DFT results

Measurements on Li3Sb (Fm-3m) find a volume of 17.64 Å³/atom (diffraction). Calculations on Li3Sb (space group Fm-3m) with PET-OMat-S+D3(BJ) (machine-learned potential) yield a volume of 16 Å³/atom.
Calculations on In2S2Te (space group R3m) with DFT-LDA yield a volume of 24 Å³/atom.
With r²SCAN, we obtain for InGaSb2 (space group Cm) a formation energy of -0.2 eV/atom.
Calculations on HfZr2GeO8 (space group C2/m) with GGA-PBEsol yield a shear modulus (Hill average) of 101.7 GPa, a Young's modulus (Hill average) of 263.5 GPa, a Poisson's ratio (Hill average) of 0.295, a longitudinal speed of sound in a polycrystal of 7.288 km/s and a transverse speed of sound in a polycrystal of 3.930 km/s.
Calculations on Mg3ZnGe2O8 (space group Cm) with rigid-ion Morse (force field) yield a highest zone-centre vibration of the computed cell of 829.2 cm⁻¹.
With GGA-PBEsol, we obtain for NaCdP (space group F-43m) a formation energy of -0.3 eV/atom.
With HSE, we obtain for ScIn3AlN5 (space group R3m) (+3% uniaxial strain along [1-100], other dimensions held) a theoretical band gap of 1.3 eV.
Calculations on Ba2TiS2Te2 (space group I4/mmm) with GGA-PBEsol yield a density of states within about 0.2 eV of the Fermi level of 0.192 states/eV per atom, a shear modulus (Hill average) of 21.37 GPa, a Young's modulus (Hill average) of 56.09 GPa, an elastic constant C11 of 100.2 GPa, an elastic constant C12 of 50.99 GPa and an elastic constant C13 of 18.43 GPa.
Calculations on Ti6AlSb2 (space group P-62m) with BLYP yield a density of states within about 0.2 eV of the Fermi level of 0.490 states/eV per atom.
With MACE-MPA-0 (machine-learned potential), we obtain for CaMgAg4 (space group F-43m) a bulk modulus of 56 GPa.
With GGA-PBEsol, we obtain for InAl3PSb3 (space group R3m) (-3% uniaxial strain along [11-20]) a volume of 28 Å³/atom.
With rMS-RPBEl, we obtain for Ga4AlN5 (space group R3m) a hole mass (harmonic mean over directions) of 0.446 m_e.
Calculations on Ba2AlVO6 (space group Fm-3m) with GGA-PBEsol yield a mean electron effective mass of 1.24 m_e.
Calculations on AgBC4PN3 (space group R3m) with r²SCAN yield a static dielectric constant of 3.
Calculations on BaCa2LaIr (space group P4/mmm) with GGA-PBEsol yield a volume of 36 Å³/atom.
With HSE, we obtain for SrCa5Ga4As8 (space group C2) a formation energy of -1.0 eV/atom.